Within PBE, the (110) surface of CuPd₂Li (#225) (10.6 Å slab) is found to have a work function of 4.56 eV. A (100) thin film of MnP (film thickness ~8 Å) was studied in r2SCAN, where its work function equals 4.97 eV. Within PBEsol, the (001) surface of YGe₃ (#63) (7.8 Å slab) is found to have a work function of 4.16 eV. The (101̄0) surface of AgCo (#166) (5.5 Å slab) was studied in LDA, where its work function equals 4.68 eV. The (010) surface of W₂TaTi (#35) (6.9 Å slab) was studied in PBE, where its work function equals 4.72 eV. The (112̄0) surface of AlAg (#166) (5.8 Å slab) was studied in PBEsol, where its work function equals 4.02 eV. Fe at the Mo position in a sheet of MoS₂ (14.3% Fe substitution) was studied in LDA, where its work function equals 4.98 eV. Within PBE, the (100) surface of C54-TiSi₂ (5.9 Å slab) is found to have a work function of 3.98 eV. In experiments on TiSi2 (Fddd), the work function is 4.1 eV. A sheet of NbWS4 (Cm) (2 layers) was studied in optB88-vdW, where its work function equals 6.08 eV. The (110) surface of Sn₄Cu (#68) (11.4 Å slab) was studied in PBE, where its work function equals 4.14 eV. Within PBE, the (010) surface of PtTiSiGe (#26) (6.5 Å slab) is found to have a work function of 4.75 eV. The (010) surface of PdSe2 (Pa-3) (12.5 Å film) was studied in optB86b-vdW, where its work function equals 5.11 eV. Measurements on PdSe2 (puckered pentagonal layered, Pbca) find a work function of 4.88 eV (film, 20 layers, Kelvin probe force microscopy). Within r2SCAN, the (001) surface of ε-FeSi-type NiSi (8.9 Å slab) is found to have a work function of 4.79 eV. Measurements on NiSi (Pnma) find a work function of 4.84 eV. Within LDA, a sheet of CoSnCl6 (R3) (1 layer) is found to have a work function of 6.44 eV. Within RPBE, the (010) surface of GaFe₂N₃ (#44) (18.9 Å slab) (remark: doubtful) is found to have a work function of 5.45 eV. Within PBE, the (11-20) surface of InPb (R-3m) (7.0 Å film) is found to have a work function of 3.78 eV.